Simulation summary

γ-copper(I) bromide [F-43m, no. 216] / B3LYP / modulus of elasticity in shear (isotropic): 12.4 GPa / Young's modulus (isotropic average): 33.3 GPa / ν_iso: 0.345 / c11: 45.1 GPa / c12: 31.2 GPa / c13: 31.2 GPa [experimental value: C11 43.5 GPa, C12 34.9 GPa]
rock-salt YbSe [Fm-3m] / r2SCAN0 / bulk modulus B_0: 53 GPa [experimental value: bulk modulus 61 GPa (298 K)]
InSb2Se4Br [C2/m, no. 12] / revPBE+D3 / average volume per atom: 26 A^3/atom [experimental value: volume 27.35 Å³/atom (293 K, diffraction)]
cubic magnesium stannide / r2SCANh / bulk modulus B_0: 48 GPa [experimental value: bulk modulus 41.66 GPa (298 K, adiabatic)]
NaSc(SeO3)2 [Pnma, no. 62] / PBE0 / average volume per atom: 15 A^3/atom [experimental value: volume 14.24 Å³/atom (298 K, diffraction)]
NdFeO3 [Pnma] / B3LYP / formation energy per atom: -2.8 eV/atom [experimental value: formation enthalpy -1360 kJ/mol (compiled experimental thermochemistry)]
titanium dibromide [P-3m1, no. 164] / r2SCAN+rVV10 (remark: in its own antiferromagnetic order) / net magnetic moment μ: 0.0 μ_B/atom
W5B21 [P6_3/m, no. 176] / B3LYP (remark: perhaps far from converged in the k-mesh) / modulus of elasticity in shear (isotropic): 248 GPa / Young's modulus (isotropic average): 575 GPa / ν_iso: 0.162
zinc-blende manganese sulfide / r2SCANh / calculated lowest direct bandgap: 3.24 eV
cubic Laves phase lanthanum dialuminide / RPBE / bulk modulus B_0: 64 GPa [experimental value: bulk modulus 69 GPa]
beta-sodium ferrite / HSE06 / calculated lowest direct bandgap: 4.68 eV
Ba2GdInTe5 [Cmc2_1, no. 36] / PBE / unit cell dimension a: 4.598 angstrom / cell length b: 20.596 angstrom / cell length c: 14.272 angstrom [experimental value: a = 4.501 Å (153 K, X-ray diffraction, on the paper's own axes)]